We ran revPBE+D3 on MgSeTe2Zn2 (No. 156) and found that its elastic tensor component C13 is 31.10 GPa, its elastic tensor component C33 is 78.62 GPa, its elastic tensor component C44 is 11.27 GPa, its ν_VRH is 0.354, its polycrystalline P-wave velocity is 3.720 km/s and its isotropic aggregate V_S is 1.769 km/s.
We ran PBE on neodymium iron phosphide (Nd3FeP2) (No. 62) and found that its average volume per atom is 22 Å^3/atom.
We ran LDA (VWN) on silver cadmium antimonide (AgCdSb) (No. 216) and found that its calculated band gap E_g is 0.0 eV.
We ran PBE+U on Rb5Fe2VO6 (I-42d) and found that its average volume per atom is 21 Å^3/atom.
We ran r²SCAN on strontium lead zirconium oxide (SrPbZr2O6) (No. 121) (remark: doubtful) and found that its directional harmonic mean hole mass ⟨1/m_h*⟩⁻¹ is 1.786 m_0.
We ran PET-OMat-S (machine-learned potential) on Ge3N8Sn3 (No. 6) and found that its lowest Γ-point phonon frequency excluding acoustic modes (imaginary reported as negative) is -46.84 1/cm.
We ran SCAN on lutetium hafnium tantalum oxide (LuHf2TaO8) (No. 82) and found that its electron effective mass m* is 1.86 m_0.
When NaV2O5 (Pmmn) (started as Pmn21) is calculated with PBE (remark: doubtful: it includes the strain energy of another functional's geometry), the ΔH_f is -2.3 eV per atom.
We ran vdW-DF-cx on RuCo3NiSi10 (Cm) (at 8 GPa) (remark: doubtful: the cells may differ in a second way, such as a distortion that only some of them made, so their differences needn't come from the stated change) and found that its density of electronic states g(E) within roughly 0.4 eV on either side of the Fermi level is 0.276 states/eV per atom.
We ran PBEsol on N8Si5Zr (No. 166) and found that its calculated band gap E_g is 1.5 eV.
We ran PBEsol on SrSi2 (strontium disilicide) (No. 213) and found that its ΔH_f is -0.4 eV per atom. Experimentally, SrSi2 (I41/amd) has a formation enthalpy of -120.9 kJ/mol, or -0.4177 eV/atom (298 K, Knudsen effusion mass spectrometry and weight loss).
We ran PBE on GeMg4Si (No. 123) (+1.5% uniaxial deformation along [100]) and found that its E(ε) − E(0) is 1.510 meV per atom and its uniaxial stress σ (positive in tension) is 1.508 GPa.
When silver copper oxide (AgCuO4) (No. 74) is calculated with PBE, the average volume per atom is 13 Å^3/atom.
When MoReS2Se2 (No. 187) is calculated with LDA, the density of electronic states g(E) within roughly 0.2 eV on either side of the Fermi level is 0.527 states/eV per atom.
When InGa3Se3S (P3m1) (+2% biaxial strain in the (0001) plane, other dimensions held) is calculated with PBE+D3(BJ) (remark: without LO-TO splitting), the maximum zone-center phonon frequency (no LO-TO splitting) is 299 1/cm.
We ran r²SCAN on ilmenite-type MnNiO3 (+3% uniaxial deformation along [1-100]) (remark: not the ground state) and found that its maximum site-projected spin moment is 3.044 Bohr magnetons. Measurements on unstrained MnNiO3 (R-3) find an ordered moment of 2.2 μB (for Mn, neutron diffraction).
When TlBiS2 (R-3m) (at 1.5 GPa) is calculated with r²SCAN, the temperature of fusion (T_fus) is 1165 K. Experiment gives TlBiS2 (R-3m) at ambient pressure a melting point of 1013 K.
When zinc titanium tin oxide (Zn2TiSnO6) (No. 146) is calculated with vdW-DF2, the electron effective mass m* is 1.29 m_0.
We ran PBE on tungsten molybdenum nitride (WMoN2) (No. 156) (under biaxial strain of -4.5% in the (0001) plane, other dimensions fixed) and found that its density of electronic states g(E) within roughly 0.2 eV on either side of the Fermi level is 0.329 states/eV per atom, its E(ε) − E(0) is 124.5 meV per atom and its average in-plane normal stress (+ tensile, − compressive) is -48.20 GPa.
We ran PET-OMat-S (machine-learned potential) on the Zr-Mo-Mn-Ru compound ZrMoMn2Ru4 (No. 166) (+0.75% isotropic strain within the (0001) plane) and found that its average volume per atom is 15 Å^3/atom.
When Al3B5C (No. 38) (+1.5% isotropic strain within the (001) plane) is calculated with PBE, the d_max from Al to its first coordination shell is 2.502 Å and the relative change in the (001) interplanar spacing is -0.388 %.
When Al3As2Sb (No. 156) (under biaxial strain of +1% in the (0001) plane, other dimensions fixed) is calculated with PBEsol, the directional harmonic mean hole mass ⟨1/m_h*⟩⁻¹ is 0.262 m_0, the E(ε) − E(0) is 2.305 meV per atom and the average in-plane normal stress (+ tensile, − compressive) is 1.500 GPa.
We ran PET-MAD-S 1.6 (machine-learned potential) on SnPb5C4Ge2 (P3m1) and found that its elastic tensor component C11 is 84.87 GPa, its elastic tensor component C12 is 32.26 GPa, its elastic tensor component C13 is 11.54 GPa, its elastic tensor component C33 is 55.44 GPa and its elastic tensor component C44 is -22.55 GPa.
When ErYGaCd (F-43m) is calculated with PET-OMat-S (machine-learned potential), the average volume per atom is 24 Å^3/atom.
We ran RPBE on hafnium zirconium nitride (HfZr2N3) (No. 164) (-3% isotropic strain within the (0001) plane) and found that its density of electronic states g(E) within roughly 0.2 eV on either side of the Fermi level is 0.284 states/eV per atom.
We ran PBEsol on Ge2Si3 (No. 12) (-2% isotropic strain within the (001) plane) and found that its E(ε) − E(0) is 9.423 meV per atom and its average in-plane normal stress (+ tensile, − compressive) is -3.626 GPa.
We ran r²SCAN on NaCl-type barium selenide (remark: without LO-TO splitting) and found that its maximum zone-center phonon frequency (no LO-TO splitting) is 107 1/cm. In experiments on it, the highest zone-centre phonon is 100 cm⁻¹ (infrared reflection TO mode).
When yttrium chromium boride (YCr4B4) (No. 68) is calculated with PBE, the ΔH_f is -0.2 eV per atom.
We ran RPBE+D4 on AlN (F-43m) (remark: without LO-TO splitting) and found that its maximum zone-center phonon frequency (no LO-TO splitting) is 670 1/cm. As measured, AlN (F-43m) has a highest zone-centre phonon of 646 cm⁻¹ (film, infrared spectroscopic ellipsometry).
We ran r2SCAN+D3(BJ) on zinc-blende cadmium telluride (No. 216) (+0.5% uniaxial deformation along [111]) and found that its E(ε) − E(0) is 0.105 meV per atom and its uniaxial stress σ (positive in tension) is 0.266 GPa.
When barium zirconium titanium oxide (Ba2ZrTiO6) (No. 123) is calculated with LDA (remark: doubtful: it includes the strain energy of another functional's geometry), the ΔH_f is -3.6 eV per atom.
When GaAl2P3 (I-4m2) is calculated with PBE (remark: doubtful), the electron effective mass m* is 0.35 m_0.